Calculated properties

According to DFT-HSE06, BaMg2S3(010) (space group Immm, No. 71) (5.2 Å slab) has a theoretical smallest direct gap of 3.906 eV.
According to r2SCAN+D3(BJ), a freestanding sheet of Sb2STe2 (space group R-3m, No. 166) (2 ML) has a theoretical smallest direct gap of 0.719 eV.
According to HISS, a freestanding sheet of Te2As2S (space group P-1, No. 2) (1 monolayer) has a theoretical smallest direct gap of 1.098 eV.
At the DFT-HSE06 level, RbAu2PSe4 (space group I222, No. 23) shows a theoretical smallest direct gap of 2.282 eV.
According to HSE06+D3, a sheet of Zr2S3Se (space group Pmn21) (4 layers) has a theoretical smallest direct gap of 1.492 eV.
According to DFT-HSE06, Cd4ZnS3Se2(010) (space group Cm, No. 8) (4.1 Å slab) has a theoretical smallest direct gap of 3.064 eV.
According to GW (G₀W₀@r2SCAN), the (100) face of CsGaBr4 (cesium tetrabromogallate) (space group Pnma, No. 62) (6.1 Å slab) has a theoretical smallest direct gap of 7.930 eV.
According to HISS+SOC, the (100) surface of IrAsTe (space group P21/c) (12.4 Å film) has a theoretical smallest direct gap of 1.376 eV.
According to HSEsol, LiBaP(11-20) (space group P6_3/mmc, No. 194) (11.2 Å slab) has a theoretical smallest direct gap of 1.263 eV.
At the DFT-PBEsol level, the (010) surface of InGa4PAs4 (space group Imm2) (4.0 Å film) shows a theoretical smallest direct gap of 1.217 eV.
At the HSEsol level, In3Al2Sb5(100) (space group Imm2, No. 44) (4.5 Å slab) shows a theoretical smallest direct gap of 1.862 eV.
At the DFT-HSE06 level, the (100) surface of K2CdSnS4 (space group C2) (7.1 Å film) shows a theoretical smallest direct gap of 2.983 eV.
At the HSE12s level, a (010) film of BeZnSe2 (about 8 Å thick ({110} on the underlying cubic axes)) shows a theoretical smallest direct gap of 3.604 eV.
According to DFT-r2SCAN, LiAlSe2 (lithium aluminum diselenide) (space group Pna2_1, No. 33) has a theoretical smallest direct gap of 3.810 eV. Experiment gives it a band gap of 3.6 eV (powder, optical band gap).
At the HISS level, BaN3Cl(010) (space group P2_1/m, No. 11) (4.4 Å slab) shows a theoretical smallest direct gap of 6.185 eV.
At the DFT-PBEsol level, the (11-20) surface of Cd3S2Te (space group P3m1) (8.5 Å film) shows a theoretical smallest direct gap of 1.408 eV.
At the sX-LDA level, alpha-cristobalite germanium(IV) oxide (space group P4_12_12, No. 92) shows a theoretical smallest direct gap of 5.326 eV. As measured, GeO2 (rutile, P42/mnm) has a band gap of 4.68 eV (10 K, optical absorption).
At the HISS level, HgInPSe (space group R3m) shows a theoretical smallest direct gap of 0.938 eV.
At the SG4 level, the (11-20) surface of RbZnP (space group P-6m2) (6.1 Å film) shows a theoretical smallest direct gap of 1.143 eV.
At the DFT-HSE06 level, Be2HgZnTe4 (space group P3m1, No. 156) shows a theoretical smallest direct gap of 1.526 eV and a hole mass (harmonic mean over directions) of 0.307 m_e.
At the HISS level, K2HOCl (space group P2_1/m, No. 11) shows a theoretical smallest direct gap of 6.281 eV.
According to HISS+SOC, ScTlGeBr6(11-20) (space group P312, No. 149) (3.5 Å slab) has a theoretical smallest direct gap of 3.830 eV.
At the SCAN+rVV10 level, InAlAsSb(110) (space group Pmn2_1, No. 31) (15.0 Å slab) shows a theoretical smallest direct gap of 1.095 eV.
At the AM05 level, InAl2As3(010) (space group Cc, No. 9) (6.2 Å slab) shows a theoretical smallest direct gap of 0.649 eV.